DFT results

According to PET-MAD-S 1.6 (machine-learned potential), SrSnZnSb$_2$ (Cmc2$_1$) (on the lattice of BaSnZnSb2) (remark: without LO-TO splitting) has a maximum zone-center phonon frequency (no LO-TO splitting) of 146 cm^-1.
According to PBEsol, Cs$_2$PtF$_4$Cl$_2$ (I4/mmm) (+2% uniaxial strain along [001], other dimensions held) has an elastic strain energy of 0.388 meV per atom and a uniaxial stress σ (positive in tension) of 0.270 GPa.
According to PET-OMat-S (machine-learned potential), Ba$_2$NiGe (R3m) (remark: without LO-TO splitting) has a maximum zone-center phonon frequency (no LO-TO splitting) of 164 cm^-1.
At the TASK level, Na2RuO2Cl4 (I4/mmm) shows a computed smallest direct gap of 1.996 eV.
At the PBEsol level, Ta2V (I4/mmm) shows a B$_0$ of 203 GPa.
According to PET-OMAD-S+D3(BJ) (machine-learned potential), MgHgZn$_2$Se$_4$ (P$\bar{4}$m2) has an elastic stiffness c44 of 26.00 GPa, a Voigt-Reuss-Hill Poisson ratio ν$_{VRH}$ of 0.357, a v$_L$ (polycrystal) of 3.812 km/s, an isotropic aggregate V$_S$ of 1.796 km/s and a Debye characteristic temperature from elastic data of 208.6 K.
At the r2SCAN level, Ba$_2$TaSnO$_6$ (P4/mmm) (at 4 GPa) shows an average DOS within approximately ±0.2 eV of the Fermi level of 0.156 states/eV per atom.
At the PET-OMat-S (machine-learned potential) level, Cs2TeBr4I2 (I4/mmm) (remark: without LO-TO splitting) shows a maximum zone-center phonon frequency (no LO-TO splitting) of 179 cm^-1.
At the PBEsol level, BaHSBr (P63mc) shows a lowest optical phonon frequency at Γ (imaginary shown as negative) of 37.85 cm^-1, an average electronic part of the relative permittivity of 3.439, a n$_{avg}$ (long-wavelength limit, mean over directions) of 1.855 and a signed birefringence (n$_ε$ − n$_ω$) of -0.082.
According to EAM (force field), TiCo$_2$Al$_2$ (I4/mmm) (at 2 GPa) (remark: without LO-TO splitting) has a maximum zone-center phonon frequency (no LO-TO splitting) of 309 cm^-1.
According to PET-MAD-S 1.6 (machine-learned potential), TaWRu$_4$Pt$_2$ (C2/m) has a B$_0$ of 271 GPa.
According to r2SCAN, Nb5Sn (Cmmm) (remark: without LO-TO splitting) has a maximum zone-center phonon frequency (no LO-TO splitting) of 248 cm^-1.
At the r2SCAN level, PtAgCu2 (Fm-3m) shows a ΔE$_f$ of -0.06 eV per atom.
At the PBEsol level, Mn$_2$Fe$_3$ (Fmmm) (at 12 GPa) shows a maximum distance from Mn to its first-shell neighbors of 2.387 Å and a (V − V$_0$)/V$_0$ of -4.402 %.
At the HSE06 level, LiMgN (Pnma) shows a computed bandgap of 3.51 eV. In experiments on LiMgN (alloy, Fm-3m), the band gap is 3.2 eV (photoacoustic spectroscopy).
At the HSE06 level, VFeSb (P63/mmc) shows an average DOS within approximately ±0.2 eV of the Fermi level of 0.314 states/eV per atom.
At the PBEsol level, Ru$_3$RhSn$_8$ (P422) (remark: without LO-TO splitting) shows a maximum zone-center phonon frequency (no LO-TO splitting) of 236 cm^-1.
According to HSE06, TiIrAgCu (F-43m) (on the lattice of TiIrPdCu) has a computed bandgap of 0.00 eV.
According to DD-PBE0+SOC, AcHgO$_6$I (P312) (+3% biaxial strain in the (0001) plane) has a computed bandgap of 3.54 eV.
According to r2SCAN, Zr$_6$WPt (I4/mmm) (at 1.5 GPa) (remark: without LO-TO splitting) has a maximum zone-center phonon frequency (no LO-TO splitting) of 206 cm^-1.
According to HSE06, Sc$_3$Co$_6$In$_2$Ga (C2/m) has a computed bandgap of 0.00 eV.
At the PBEsol level, SrCrO4 (I41/amd) (remark: without LO-TO splitting) shows a maximum zone-center phonon frequency (no LO-TO splitting) of 931 cm^-1. As measured, SrCrO4 (P21/c) has a highest zone-centre phonon of 970 cm⁻¹ (single crystal, Raman spectroscopy).
According to HSE06, Sr$_2$CdO$_3$ (I4/mmm) has a computed smallest direct gap of 3.188 eV.
According to r2SCAN, EuGe2-type BaSi$_2$ (-1.5% biaxial strain in the (11-20) plane) has a lattice parameter a of 4.020 Å, a c-axis lattice parameter of 5.298 Å, a theoretical density of 4.286 g/cm^3, a mean nearest-neighbor separation of 2.696 Å, a distance from silicon to the closest atom in its first coordination shell of 2.409 Å and a maximum distance from Si to its first-shell neighbors of 2.432 Å. Measurements on BaSi2 (high-pressure form, EuGe2 type, P-3m1) find a density of 4.26 g/cm³. Measurements on unstrained BaSi2 (P-3m1) find a = 4.061, c = 5.293 Å (polycrystal, powder XRD).
At the HSE06 level, B11 TiAu (P4/nmm) (+3.38% shear strain between [110] and [001]) shows a computed bandgap of 0.00 eV.
According to PBEsol, Y$_3$CuZn$_2$ (P4/mmm) has an electron-phonon resistivity at 300 K of 69.0 μΩ cm.
At the LDA level, RbBaHgSb (F$\bar{4}$3m) shows a V/N of 34.0 Å^3/atom.
At the vdW-DF3-opt1 level, Pt2Mo-type VNi$_2$ shows an average DOS within approximately ±0.2 eV of the Fermi level of 0.847 states/eV per atom and a Fermi velocity averaged over the Fermi surface of 3.562 10⁵ m/s.
At the r2SCAN level, SrAg$_2$GeSi (I4mm) shows a ρ$_{ph}$(300 K) in the ab plane of 13.78 μΩ cm, a phonon-limited electrical resistivity ρ$_c$ at 300 K of 8.494 μΩ cm, a λ$_{ep}$ of 0.275 and an electron mean free path at 300 K of 14.14 nm.
According to r2SCAN, FrCsPtH$_2$ (Cmcm) has a static ε$_r$ of 9.9.
According to OFR2, CV2 (P-3m1) has a V/N of 10.7 Å^3/atom. Experimentally, CV2 (Pbcn) has a volume of 10.99 Å³/atom (diffraction).
According to SCAN+rVV10, ordered Hg$_{0.2}$Zn$_{0.8}$S (I$\bar{4}$m2) has an average electron effective mass of 0.18 m_e.